dehydroxylated pyrophyllite (Al₂O₁₁Si₄) [P-1] (+0.75% (001) biaxial strain) was studied in HSE06+D3(BJ), where its volume equals 13 Å³ per atom. In experiments on unstrained Al2O11Si4 (P-1), the volume is 13.02 Å³/atom (diffraction).
GeHfO₈Zr₂ [Cmm2] was studied in DSH, where its computed band gap equals 5.2 eV.
Within DFT (r2SCAN), AlCu₂Ta [Fm-3m] is found to have a mean Fermi velocity of 4.067 10⁵ m/s, a Drude plasma energy (mean over directions) of 4.498 eV and a resistivity times mean free path, ρλ (mean over directions) of 13.90 10⁻¹⁶ Ω m².
Within DFT (r2SCAN), Li₂O₄RhTl [P2/m] is found to have a lowest optical phonon at the zone centre (negative if imaginary) of -168.1 cm⁻¹, a mean electronic relative permittivity of 6.150 and a long-wavelength refractive index (mean over directions) of 2.480.